Calculated properties

BP with Be impurities at 10^19.05 cm⁻³, grown at 1100 °C under conditions corresponding to 0.6 on a scale from anion-poor (0) to anion-rich (1); VASP (PBEsol with hybrid band edges); log₁₀ of the free-hole density nh in cm⁻³: 18.83; EA − EV: 0.0792 eV; log₁₀ of the solubility C_sol in cm⁻³: 18.78; supersaturation (μ − μ_sat): 0.147 eV
RuSb (Pnma), (101) surface; learned potential, on a structure that it relaxed and DFT didn't; ΔE_H* (MLFF energy and relaxation, not DFT-relaxed): -0.50 eV; ΔE_O* (MLFF energy and relaxation, not DFT-relaxed): 0.63 eV; ΔΔE_ads(H − O) with both relaxation and energies from a machine-learning interatomic potential and no DFT relaxation: -1.13 eV
Sr2Ir3Ge (R-3m, no. 166), (0001) face; r²SCAN; work function Φ: 1.96 eV
TlSeO2F (P21/m, no. 11), (001) face; band alignment in G0W0 (on r²SCAN's bands); ionisation potential of the most stable crystal face from one-shot GW: 7.24 eV; electron affinity from one-shot GW: 2.25 eV
ZrTa2B6 (P6/mmm, no. 191); r²SCAN; ΔHf: -0.81 eV/atom
TiN/HfO2 (1.8 nm)/SiO2 (0.4 nm) with 3 N in the oxygen plane and 4 Re in the contact plane; VASP (PBE); gate threshold voltage: 0.224 V; decimal logarithm of the gate-oxide leakage current density: -1.74 A/cm²; channel charge per unit area: 9.87 10¹²/cm²; effective work function φ_eff: 4.41 eV
Th3N2S2F2 (I-4m2, no. 119); vdW-DF3-opt2; total magnetic moment per atom: 0.00 Bohr magnetons per atom
Sc2NF3 (Pn-3m, no. 224); G0W0@r²SCAN; lowest direct QP gap from one-shot GW starting from r2SCAN: 3.41 eV; energy difference between the lowest direct and fundamental quasiparticle gaps (G₀W₀, r²SCAN starting point): 0.00 eV
AcNi2Th2N5 (Immm, no. 71); GGA-PBEsol; volume: 13.8 Å^3/atom
LiPt3B (P-62m, no. 189); r²SCAN; volume: 13.1 Å^3/atom; vs measured: volume 13.63 Å³/atom (diffraction)
Pt2InSn2 (P63mc, no. 186); r²SCAN; total magnetic moment per atom: 0.00 Bohr magnetons per atom
Rh2BeSi (P4/mmm, no. 123), H interstitial; r²SCAN; single-atom hydrogen binding energy in the host: -1.16 eV; ΔV_rel(H_i): 3.6 Å³; change in total cell magnetisation on addition of one hydrogen atom: 0.00 Bohr magnetons
Ca3Ti2O7 (Cmc21); r²SCAN+U, scaled to measurement; Mn⁴⁺ ²E emission energy (r2SCAN+U): 1.76 eV
GaAs, doped with 10^20.45 cm⁻³ Zn, grown at 900 °C with anion share 0.65; HSE (33% exact exchange) defect energies in mass action (remark: in holes, at the solubility limit); doping limit in cm⁻³ (log10): 20.18
CuThON (R3m, no. 160); HSE; theoretical direct gap Eg^dir: 3.21 eV
SnS with Na impurities at 10^19 cm⁻³, grown at 350 °C under conditions corresponding to 1 on a scale from anion-poor (0) to anion-rich (1); VASP (PBEsol with hybrid band edges) (remark: in holes, at the solubility limit); doping limit in cm⁻³ (log10): 19.86
cation-first junction between MgZnSeTe and underlying Ga2In2PAs3 held at +0% strain; GGA-PBEsol; magnitude of the lattice strain in the barrier layer: 3.31 %
three-coordinated O vacancy next to Sn and Sr dopants in the HfO2 layer of a HfO2 (5 nm)/SiO2 (2.6 nm) stack; HSE; binding energy: 2.71 eV
Ru2Os10B15 (Cmcm, no. 63), H interstitial; r²SCAN; single-atom hydrogen binding energy in the host: -1.48 eV; ΔV_rel(H_i): 3.3 Å³; change in total cell magnetisation on addition of one hydrogen atom: 0.00 Bohr magnetons
ErIr2Si2 (I4/mmm), (001) surface; RPBE; N adsorption energy (RPBE): -1.20 eV; O adsorption energy (RPBE): -1.68 eV; difference in energy of adsorption (N minus O) at the GGA-RPBE level: 0.48 eV
CdSn2Cl6 (R-3m, no. 166); r²SCAN+rVV10; volume: 27.8 Å^3/atom
Au2CrO6 (Ccce, no. 68); r²SCAN+U; calculated density: 7.21 g/cm³
vacancy-ordered double perovskite K2PdCl6 (Fm-3m); r²SCAN+rVV10; theoretical band gap: 1.22 eV
AFI-type SiO2 at 250 K and 1 bar, 10% CF4 in N2, emptied to 0.02 bar; our DFT code (PBE-D4); working capacity Δq: 0.214 mmol/g
PdSn17Se36 (P-3m1, no. 164); r²SCAN+rVV10; calculated density: 5.86 g/cm³; decomposition energy (negative if stable): 0 meV atom⁻¹; E_coh per atom: 3.41 eV/atom
crystal of GaP with beryllium doping of 10^18.35 per cm³, thermally annealed at 350 °C following 850 °C growth at anion share 0.5 under hydrogen at 10^−3.5 bar; HSE (33% exact exchange) with charged-cell correction; EA − EV: 0.0392 eV
AuOF (P212121, no. 19); HSE; theoretical band gap: 2.63 eV
MoTe2 (P21/m, no. 11); r²SCAN+rVV10; volume: 26.1 Å^3/atom; vs measured: MoTe2 (P63/mmc): volume 24.96 Å³/atom (diffraction)
CsLi4Pb2Cl13 (P-1); r²SCAN; volume: 25.5 Å^3/atom
Pt2O3Cl2 (I41); r²SCAN; total magnetic moment per atom: 0.00 Bohr magnetons per atom
ThCr2Si2-type BaRh2As2; r²SCAN+rVV10; ΔHf: -0.94 eV/atom
LiYS2 (R-3m, no. 166); r²SCAN; ΔHf: -2.12 eV/atom